compound  symmetry  method  remark  result  experiment
pyrite-type MnTe₂  -  RPBE  -  lattice constant a 6.970 Å  a = 6.94 Å (cP12)
chalcopyrite CdP₂Sn  -  PBE0  -  volume 25 Å³/atom  -
L12 TaRh3  Pm-3m  HSE06  -  formation energy -0.8 eV/atom  -
C15 HfV₂  No. 227  AM05  -  net magnetic moment 0.0 μB/atom  -
B₆Yb  No. 221  r2SCAN  -  cohesive energy 6.09 eV per atom  -
AuIn2  Fm-3m  revTPSS  -  bulk modulus 72 GPa  -
CGeTi₂ MAX phase  No. 194  r²SCAN0  -  isotropic shear modulus 124 GPa; isotropic Young's modulus 303 GPa; isotropic Poisson's ratio 0.222; elastic constant C11 329 GPa; elastic constant C12 95.3 GPa; elastic constant C13 113 GPa  -
marcasite-type RuSb2  Pnnm  r²SCAN+rVV10  -  volume 21 Å³/atom  volume = 21.05 Å³/atom (diffraction)
Na₃Li(SO₄)₂·6H₂O  No. 161  r2SCAN  -  elastic constant C33 58.1 GPa; elastic constant C44 14.4 GPa; elastic constant C66 16.9 GPa  -
tetragonal BaO₃Ti  No. 99  RPBE  -  volume 14 Å³/atom  volume = 12.86 Å³/atom (diffraction)
AgO₃Sb  No. 227  vdW-DF-cx  -  formation energy -1.0 eV/atom  -
Lu  P63/mmc  vdW-DF2  -  net magnetic moment 0.0 μB/atom  -
BiTeI  P3m1  HSE06  without LO-TO splitting  highest zone-center phonon frequency 153 cm-1  highest zone-centre phonon = 150 cm⁻¹ (trigonal layered ambient-pressure phase, single crystal, polarised Raman spectroscopy)
Cr₂O₄Zn  No. 227  BEEF-vdW  -  spin moment of Cr 2.41 μB  -
rock-salt RbF  Fm-3m  PBEsol  -  calculated least direct gap 5.74 eV  band gap = 10.3 eV (rock salt, mostly low-temperature values)
fluorite CdF₂  No. 225  r²SCAN+rVV10  -  cohesive energy 3.56 eV per atom  cohesive energy = 3.32 eV per atom (heats of formation)